DFT results

Task: estimate the r2SCAN meta-GGA result for HgCdSe$_{2}$ (space group No. 8).
Answer: average volume per atom 29.2 Å³/atom

Q: What does DFT (PBEsol) give for NbPt2 (space group Immm) (+4.5% shear strain between [100] and [001])?
A: The softest optical mode frequency at q = 0 (negative if unstable) is 105.5 1/cm.

Task: estimate the r2SCAN meta-GGA result for CaF2-type PtAl$_{2}$ (under uniaxial strain of +2.4% in the [111] direction, other dimensions fixed).
Answer: softest optical mode frequency at q = 0 (negative if unstable) 219.3 1/cm

Task: estimate the PET-OMat-S (machine-learned potential) result for wurtzite BP (space group P63mc) (-0.8% uniaxial strain along [11-20]).
Answer: softest optical mode frequency at q = 0 (negative if unstable) 211.7 1/cm

Q: What does r2SCAN meta-GGA give for AgCuAl$_{2}$Se$_{4}$ (space group No. 121) (remark: without LO-TO splitting)?
A: The top zone-centre optical mode is 385 1/cm.

Measurements on NbIr3 (Pm-3m) find a volume of 14.75 Å³/atom (diffraction).
Task: estimate the SCAN result for NbIr$_{3}$ (space group No. 221).
Answer: average volume per atom 14.4 Å³/atom

Q: What does DFT (PBEsol) give for Na$_{2}$BaSiS$_{4}$ (space group No. 121)?
A: The average volume per atom is 24.0 Å³/atom.

Task: estimate the AM05 result for HfCr$_{2}$SiC$_{4}$ (space group No. 156) (remark: doubtful: the average over energy may be far from the value at the Fermi level itself, and can even change the other way).
Answer: electronic DOS in a window of about ±0.2 eV centered on the Fermi energy 0.503 states/eV per atom

Task: estimate the PET-OMat-S (machine-learned potential) result for K$_{2}$BeGeCl$_{6}$ (space group No. 146).
Answer: G$_{H}$ 3.28 GPa, E$_{VRH}$ 8.67 GPa, elastic stiffness coefficient c$_{11}$ 16.06 GPa, elastic stiffness coefficient c$_{12}$ 7.99 GPa, elastic stiffness coefficient c$_{13}$ 6.29 GPa and elastic stiffness coefficient c$_{33}$ 7.42 GPa

Q: What does r2SCAN meta-GGA give for Ru$_{3}$CN$_{2}$ (space group No. 38)?
A: The ρ$_{calc}$ is 8.921 g/cm3, the average nearest-neighbor distance ⟨d$_{NN}$⟩ is 1.961 Å, the a-axis lattice constant is 2.724 Å, the unit cell dimension b is 9.698 Å, the unit cell dimension c is 4.838 Å and the d$_{avg}$ (Ru site to first-shell neighbours) is 2.108 Å.

Task: estimate the PET-OMat-S (machine-learned potential) result for GaSb (biaxially strained by +2.4% in the (111) plane).
Answer: average volume per atom 31.2 Å³/atom

Task: estimate the LDA (VWN) result for NbMnGa (space group No. 107).
Answer: electronic DOS in a window of about ±0.2 eV centered on the Fermi energy 1.152 states/eV per atom, average v$_{F}$ 1.883 10⁵ m/s and largest single-site spin moment (m$_{max}$) 0.000 Bohr magnetons